Task: estimate the r2SCAN result for tetragonal Zn₂GeS₄ in I4̄.
Answer: calculated Kane energy parameter of the lowest vertical band-to-band transition 3.96 eV

Q: What does a learned potential, harmonic, on a structure that the potential relaxed and DFT didn't give for cubic VH₂ in Fm3̄m (element: H)?
A: The wavenumber of the lowest-lying q = 0 optical phonon computed with an ML potential (negative for an unstable mode) is 1189 1/cm, the highest Γ-point phonon frequency without LO-TO splitting (machine-learning potential) is 1419 1/cm, the lowest cell-doubling zone-boundary phonon frequency (MLIP, imaginary modes shown as negative) is 201 1/cm, the MLIP minimum phonon frequency ω_min (negative if imaginary, otherwise 0) is 0 1/cm, the MLIP maximum phonon frequency is 1445 1/cm and the average phonon frequency from a machine-learning interatomic potential is 965 1/cm.

Task: estimate the r2SCAN+rVV10 result for rhombohedral ZrBr in R3̄m.
Answer: plasmonic figure of merit −ε′/ε″ at 1550 nm 0.00, optical reflectivity at a wavelength of 1550 nm 35 % and difference in %R between polarizations (λ = 1550 nm) 6 points

Task: estimate the r2SCAN result for cubic Y₄SbTe₃ in Pm3̄m.
Answer: average volume per atom 29.4 Å^3/atom

Q: What does r2SCAN give for tetragonal ScCuH in P4/nmm?
A: The r2SCAN electron-phonon resistivity at room temperature in the lowest-resistivity direction is 14.85 μΩ·cm, the ρ_max/ρ_min over crystal directions in r2SCAN is 1.22, the Ziman resistivity ρ_e-ph at T = 77 K (r²SCAN) is 2.25 μΩ·cm, the phonon-limited (1/ρ)(dρ/dT) at room temperature from r2SCAN is 0.384 % per K, the r2SCAN Drude scattering time τ at room temperature is 14.3 fs and the r2SCAN plasma frequency is 4.65 eV.

Q: What does r2SCAN give for monoclinic RbLuSn₂O₆ in C2/m?
A: The average volume per atom is 15.9 Å^3/atom.

Task: estimate the r2SCAN result for tetragonal Zr₂Os₅IrB in I4mm.
Answer: density ρ 16.83 g/cm^3, decomposition energy (negative if stable) 103 meV per atom, atomisation energy per atom 7.63 eV/atom and DOS at E_F 0.79 per eV per atom

Q: What does r2SCAN give for LiNiZnGe in F-43m?
A: The electrical resistivity at 300 K is 10.0 μΩ·cm.

Q: What does r2SCAN give for Zr5AlC3H in P3m1?
A: The total magnetic moment per atom is 0.06 μ_B/atom.

Q: What does HSE06+D3 give for KLuZnS3 in Cmcm?
A: The ΔE_f is -1.72 eV/atom.

Q: What does PBEsol give for Co3SiP5 in Pmn21?
A: The ΔE_f is -0.60 eV/atom.

Q: What does PBEsol give for orthorhombic LuSi in Cmcm?
A: The relative temperature coefficient of the electron-phonon resistivity, d(ln ρ)/dT, at room temperature is 0.38 % per K.

Q: What does r2SCAN give for monoclinic SrTeO₃ in Cc (nonmagnetic calculation)?
A: The average volume per atom is 17.6 Å^3/atom.
When SrTeO3 (C2) is measured, the volume is 17.89 Å³/atom (295 K, diffraction).

Task: estimate the HSE06 result for monoclinic CsCa(N₃)Cl₂ in P2/m.
Answer: calculated energy gap 5.68 eV

Task: estimate the a learned potential, quasi-harmonic to first order, on a structure that the potential relaxed and DFT didn't result for monoclinic Ho₂CrO₆ in C2/c.
Answer: direction-averaged linear CTE at room temperature (MLIP) 11.6 ppm/°C, average linear CTE (300–1000 K, MLIP) 12.7 ppm/°C, Grüneisen parameter γ at room temperature (MLIP) 1.74 and thermal pressure coefficient αK_T at room temperature (MLIP) 4.56 MPa/K

Task: estimate the HSE06, of the electrons alone, at long wavelengths result for tetragonal CsTaO₂F₂ in P4/mmm.
Answer: RI 1.785 and optical birefringence 0.290

Q: What does r2SCAN+rVV10 give for TlBr2F in C2/m?
A: The total magnetic moment per atom is 0.00 μ_B/atom.

Task: estimate the r2SCAN result for hexagonal YRh₅ in P6/mmm.
Answer: density ρ 10.02 g/cm^3 and DOS at E_F 1.22 per eV per atom

Task: estimate the r2SCAN+rVV10 result for cubic Na₃TaTe₄ in I4̄3m.
Answer: total magnetic moment per atom 0.00 μ_B/atom

Q: What does r2SCAN give for cubic Ba₂HfGeO₆ in Fm3̄m?
A: The maximum zone-center phonon frequency without the nonanalytic correction is 760 1/cm, the Raman shift of the strongest line from 700 to 1400 cm⁻¹ is 760 1/cm, the scattering efficiency S of the strongest band at Raman shifts from 700 to 1400 cm⁻¹ is 9.4 10⁻⁹ per cm and steradian, the Raman efficiency summed over all non-longitudinal modes between 700 and 1400 cm⁻¹ is 9.4 10⁻⁹ per cm and steradian and the peak area of the strongest Raman mode in the 700–1400 cm⁻¹ region normalized to the area of the entire spectrum is 10 %.

Q: What does r2SCAN give for orthorhombic LiNiGe₂ in Pbam (wavelength: 800, thickness: 10)?
A: The smallest principal plasma frequency ħω_p is 2.66 eV, the ω_p,mid/ω_p,max (principal values) is 0.98, the optical reflectivity at a wavelength of 800 nm is 66 %, the plasmonic figure of merit −ε′/ε″ at 800 nm is 0.21, the lightness L* is 81 and the a* (redness/greenness) is 2.

Q: What does HSE06 give for monoclinic GaSnSbO₆ in Cm?
A: The ΔE_f is -1.57 eV/atom.

Task: estimate the r2SCAN+rVV10 result for Lu2ZnSe4 in Fd-3m (remark: without LO-TO splitting).
Answer: highest optical phonon frequency at Γ 217 1/cm

Task: estimate the r2SCAN result for InO in I4/mmm.
Answer: average volume per atom 18.2 Å^3/atom